First-principles data

| Compound | Symmetry | System | Theory | Remark | Result | expt. |
|---|---|---|---|---|---|---|
| ZnB4Ge | Pmmm, #47 | lattice fixed to that of ZnB4Pb | GGA-PBEsol | - | density of electronic states g(E) within roughly 0.2 eV on either side of the Fermi level 0.279 states/eV per atom | - |
| LuGa2AlO6 | R3 | - | MACE-MPA-0 (machine-learned potential) | - | cell volume per atom 10.4 Å^3/atom | - |
| Sc5Al3N8 | R-3m | - | SevenNet-l3i5+D3(BJ) (machine-learned potential) | - | cell volume per atom 10.1 Å^3/atom | - |
| sphalerite (ZnS) | - | +0.75% [111] uniaxial strain | GGA-PBEsol | - | min. optical phonon freq. at Γ (imag. as negative) 277.2 1/cm; mean clamped-ion dielectric constant 6.067; direction-averaged n(0) 2.463; birefringence Δn (ne − no) 0.010 | unstrained ZnS (sphalerite, F-43m): refractive index 2.35 (at 589 nm); unstrained ZnS (wurtzite, P63mc): size of the birefringence 0.02; unstrained ZnS (zincblende, F-43m): electronic permittivity 5.14 |
| HfTiN2 | P-6m2, #187 | -1% isotropic strain within the (10-10) plane | GGA-PBEsol | - | theoretical VBM–CBM gap 0.00 eV | - |
| LiGaCl4 | - | ultrathin sheet | GGA-PBE | - | electron affinity 4.50 eV | - |
| Ru4Ge3Sn | R3, #146 | +1.6% isotropic strain within the (0001) plane | GGA-PBEsol | - | strain along the (0001) plane normal -1.171 % | - |
| HfWTi2O8 | Cmmm, #65 | -2% [100] uniaxial strain | r²SCAN | - | distance from oxygen to the furthest atom in its first coordination sphere 2.096 angstrom; mean lateral strain ε_lat 0.320 % | - |
| In2GaP3 | Imm2, #44 | -1.6% [010] uniaxial strain | GGA-PBEsol | - | electron effective mass 0.07 m_e | - |
| body-centered cubic W | - | - | LDA | - | single-crystal elastic constant C44 151.6 GPa; ν_VRH 0.296; polycrystalline longitudinal elastic wave velocity vl 5.283 km/s; S-wave velocity of the polycrystalline material 2.845 km/s; ΘD (elastic) 379.3 K | C44 160.8 GPa (bcc, 298 K), Poisson's ratio 0.28 (polycrystal, 295 K), longitudinal speed of sound 5.41 km/s (bulk (plate) velocity, drawn), transverse speed of sound 2.86 km/s (298 K), Debye temperature 400 K (bcc) |
| Ti3Al5 | P4/mmm, #123 | - | GGA-PBE | - | density of electronic states g(E) within roughly 0.2 eV on either side of the Fermi level 0.673 states/eV per atom | - |
| ZrO2 | P42/nmc | -1.5% uniaxial strain along [001] | rigid-ion Morse (force field) | doubtful: this method may have relaxed the cell to another structure than the given one | cell volume per atom 10.9 Å^3/atom | unstrained ZrO2 (P42/nmc): volume 11.16 Å³/atom (diffraction) |